DFT results

| Formula | Space group | Functional | Volume [Å³ per atom] | observed |
|---|---|---|---|---|
| LuRu2 | Fd-3m | r2SCAN | 17.0 | - |
| NiAuZn2 | Fm-3m | r2SCAN | 13.6 | - |
| P4S13 | P1 | PBE+D3 | 27.2 | - |
| distorted trirutile CrTa2O6 | - | r2SCAN+U+rVV10 | 11.5 | volume = 11.64 Å³/atom (diffraction) |